First-principles data

compound; space group; experimental value; method; result
c-Si; -; shear modulus = 68.1 GPa (treated as isotropic solid), Young's modulus = 160 GPa (298 K), C11 = 165.7 GPa (diamond cubic, single crystal, 300 K, picosecond acoustics phonon imaging), C12 = 63.9 GPa (diamond, 300 K), C44 = 79.5 GPa (cubic, single crystal, 298 K, picosecond acoustics); DFT (PBEsol); "isotropic shear modulus μ (Hill approximation) 61.22 GPa; Young's modulus (Voigt–Reuss–Hill average) 150.8 GPa; elastic tensor component C11 156.2 GPa; elastic tensor component C12 62.36 GPa; elastic tensor component C44 73.18 GPa"
trigonal HfSSe; P3m1, #156; -; optB88-vdW; "isotropic shear modulus μ (Hill approximation) 24.95 GPa; Young's modulus (Voigt–Reuss–Hill average) 61.25 GPa; elastic tensor component C11 132.3 GPa; elastic tensor component C12 26.83 GPa; elastic tensor component C13 10.11 GPa"